DFT results

Cd6S3TeSe2 in P31m was studied in hybrid DFT (HSE06), where its calculated band gap equals 1.43 eV.

Within r2SCAN+D3(BJ), an ultrathin sheet of 3R-MoSSe in R3m (1-layer) is found to have a calculated band gap of 1.66 eV. In the lab, MoSSe (P3m1) shows an optical gap of 1.68 eV (film, 1 layer, photoluminescence).

chalcopyrite ZnGeP2 was studied in DFT-PBEsol, where its calculated band gap equals 1.07 eV. Measurements on ZnGeP2 (I-42d) find a band gap of 2.0 eV (single crystal, absorption edge and electroreflectance).

Within DFT-PBEsol, InScGaN3 in Cm is found to have a calculated band gap of 1.63 eV.

The (11-20) facet of Zn4MgS4Se in R3m (t_film = 5.8 Å) was studied in DFT (r2SCAN), where its calculated band gap equals 2.96 eV.

Within DFT-PBEsol, the (100) facet of Mo5W in P2/m (t_film = 5.4 Å) is found to have a calculated band gap of 0.00 eV.

Within DFT-PBEsol, the (101) facet of Fe2LaP2 in I4/mmm (t_film = 10.7 Å) (remark: doubtful) is found to have a calculated band gap of 0.00 eV. In the lab, bulk Fe2LaP2 (I4/mmm) shows a band gap of 0 eV (a metal, no gap).

In3SbAs2 in Cmc2_1 was studied in DFT (r2SCAN), where its calculated band gap equals 0.15 eV.

Within HSE06@PBE, wurtzite ZnTe is found to have a calculated band gap of 2.23 eV. As measured, ZnTe (P63mc) has a band gap of 2.3 eV (nanostructure, micro-photoluminescence of single nanowires at room temperature).

Within DFT-PBEsol, TiHfO4 in I4_1/a is found to have a calculated band gap of 3.20 eV. Measurements on TiHfO4 (orthorhombic, Pbcn) find an optical gap of 3.42 eV (film, annealed, indirect allowed transition, XPS Hf:Ti 0.38:0.62, optical absorption).

Within DFT (LDA), the (010) surface of Y2O3 in Pbcn (11.6 Å film) is found to have a calculated band gap of 2.86 eV. Experiment gives bulk Y2O3 (Ia-3) an optical gap of 5.61 eV (polycrystal, Tauc analysis of the UV absorption edge).

SnHfGe2Si4O16 in C2 was studied in DFT-PBEsol, where its calculated band gap equals 3.68 eV.

A thin film exposing the (110) face of RhFe (thickness ~10 Å, In replacing the outermost Fe atoms) was studied in DFT-PBEsol, where its calculated band gap equals 0.00 eV.

Within DFT (r2SCAN), Hg2PtPd3Te6 in C2/m is found to have a calculated band gap of 0.00 eV.

Bi2Se3 in Pnma was studied in hybrid DFT (HSE06), where its calculated band gap equals 1.46 eV. Experimentally, Bi2Se3 (tetradymite type, R-3m) has a band gap of 0.28 eV.

WSSe in R3m was studied in PBEsol+D3(BJ)-ATM, where its calculated band gap equals 0.66 eV. As measured, WSSe (R3m) has an optical gap of 1.77 eV (film, 1 layer, 295 K, micro-photoluminescence peak).